DFT results

DFT-LDA gives orthorhombic AgCuIn2 (space group Pmm2) (at 16 GPa) a mean atomic volume of 15.9 Å3/atom.
PET-OMAD-S (machine-learned potential) gives monoclinic ordered Ga1.5Al0.5BN3 (space group Cm) (at 4 GPa) a mean atomic volume of 9.2 Å3/atom.
PBE+D3(BJ) gives trigonal W3TaS2Se6 (space group P3m1) a mean atomic volume of 19.5 Å3/atom.
GGA-PBEsol predicts that Cu6TaNbS8 (space group P-42m) has a mean atomic volume of 20.1 Å3/atom.
PBE+D3 gives rhombohedral PbHg6S7 (space group R3m) a mean atomic volume of 27.5 Å3/atom.
PW91 predicts that Na2Mg2CSe (space group Pmm2) has a mean atomic volume of 22.7 Å3/atom.
WC predicts that cubic AuPd2Ge (space group Fm-3m) has a mean atomic volume of 15.6 Å3/atom.
GGA-PBEsol predicts that tetragonal ordered In0.75Ga0.25Se (space group I422) has a mean atomic volume of 25.4 Å3/atom.
PET-OMat-S (machine-learned potential) gives 4H-carborundum (+2.4% (0001) biaxial strain) a mean atomic volume of 11.0 Å3/atom. In the lab, unstrained SiC (R3m) shows a volume of 10.33 Å³/atom (diffraction).
GGA-PBE predicts that simple cubic elemental bismuth has a mean atomic volume of 35.0 Å3/atom. Experimentally, Bi (R-3m) has a volume of 35.07 Å³/atom (78 K, diffraction).
CHGNet 0.3.0 (machine-learned potential) gives rhombohedral CoNi3Si8 (space group R-3m) a mean atomic volume of 13.1 Å3/atom.
WC gives cubic ordered CsTa0.5Nb0.5O3 (space group Fm-3m) a mean atomic volume of 13.7 Å3/atom.